With DFT-HSE06, we obtain for GaBiSr$_2$O$_6$ (P2$_1$/c) a calculated least direct gap of 2.00 eV.
With DFT-r2SCAN, we obtain for Na2BaO2 (P-3m1) a calculated least direct gap of 3.54 eV.
When ZrCs2Br6 (Fm-3m) is measured, the optical gap is 3.76 eV (nanostructure, UV-visible absorption onset). With DFT-HSE06, we obtain for vacancy-ordered double perovskite ZrCs$_2$Br$_6$ (Fm$\bar{3}$m) a calculated least direct gap of 3.86 eV.
Calculations on NaNbTe₂ (P6₃/mmc) with DFT-HSE06 yield a calculated least direct gap of 1.18 eV.
With DFT-r2SCAN, we obtain for marcasite-type OsP$_2$ a calculated least direct gap of 1.20 eV.
With DFT-HSE06, we obtain for AlCo$_3$O$_6$ (R3) a calculated least direct gap of 3.95 eV.
Calculations on IrNa$_3$F$_6$ (P2$_1$/c) with DFT-HSE06 yield a calculated least direct gap of 4.79 eV.
With DFT-HSE06, we obtain for Al$_2$SrSe$_4$ (Cccm) a calculated least direct gap of 3.92 eV.
Calculations on MgBa$_3$S$_3$Br$_2$ (P6$_3$/mcm) with DFT-r2SCAN yield a calculated least direct gap of 3.42 eV.
With DFT-HSE06, we obtain for Cs$_6$S$_{11}$ (P1) a calculated least direct gap of 2.48 eV.
Calculations on La$_3$SbS$_3$ (R3c) with DFT-HSE06 yield a calculated least direct gap of 0.97 eV.
Experiment gives SnCsCl3 (Pm-3m) a band gap of 2.83 eV (cubic perovskite, powder, 300 K, UV-visible diffuse reflectance). With r2SCAN+rVV10, we obtain for cubic perovskite SnCsCl$_3$ a calculated least direct gap of 0.81 eV.